Computed values

| crystal | space group | system | experiment | method | remark | calculated band gap [eV] |
|---|---|---|---|---|---|---|
| Ti2VSi2 | P4/mbm | - | - | HSE06 | - | 0.00 |
| Pb3GeS3Se | Pmmm | - | - | HSE06 | - | 0.31 |
| Y2ZrScP2 | Immm | under biaxial strain of +1.6% in the (001) plane | - | WC | - | 0.00 |
| Ba3CaZn4Ge4 | C2/m | - | - | HSE06 | - | 0.00 |
| InGaBP3 | P3m1 | -3% uniaxial strain along [0001] | - | PBEsol | doubtful: the gap is so narrow that the bands may be crossed or inverted | 0.13 |
| HfSe3 | P21/m | -0.75% uniaxial strain parallel to [010] | unstrained HfSe3 (P21/m): band gap 1.02 eV | HSE06+D3(BJ) | - | 0.52 |
| V2Pt3Pd | Pmm2 | - | - | HSE06 | - | 0.00 |
| Pb | Fm-3m | - | band gap 0 eV (a metal, no gap) | HSE12s | - | 0.00 |
| Mg2SSe | P-4m2 | +1.5% biaxial strain in the (100) plane, other dimensions held | - | rSCAN | - | 3.26 |
| CoCuTi2 | Imm2 | lattice parameters set to CoCuAl2 values | - | r2SCAN | - | 0.00 |
| BaAu2O4 | I41/a | - | - | HSE06 | - | 3.08 |
| ZrRuPtZn | Pmmm | - | - | r²SCAN+rVV10 | - | 0.00 |
| Nb7Mo | P4/mmm | - | - | HSE06 | - | 0.00 |
| Ta2VN3 | Cm | lattice parameters set to Ta2NbN3 values | - | HSE06 | - | 0.00 |
| LaInS3 | Pnma | - | - | optB88-vdW | - | 1.54 |
| MgHgCd2Te4 | Cm | - | - | HSE06 | - | 1.27 |
| Cs2MgBr4 | I4/mmm | - | - | GW (G0W0@HSE06) | - | 6.52 |
| As4Se3Te3 | Cm | - | As2Se1.5Te1.5 (alloy, amorphous): optical gap 0.94 eV (optical absorption edge) | HSE06+D3(BJ) | - | 0.73 |
| RhAu2Zn4 | I4/mmm | - | - | r2SCAN | - | 0.00 |
| BaSr2CaSe3S | Pm | - | - | HSE06 | - | 2.99 |
| SnSSe | P-3m1 | - | SnSSe (alloy, P-3m1): band gap 1.59 eV (nanostructure, diffuse reflectance) | HSE06+D3(BJ) | - | 1.61 |
| Sn5Ge4C3 | Cm | - | - | LDA | - | 0.00 |
| Ti6O | Cmmm | - | - | r2SCAN | - | 0.00 |
| BeCuAuSiSe4 | I-4 | - | - | HSE06 | - | 1.34 |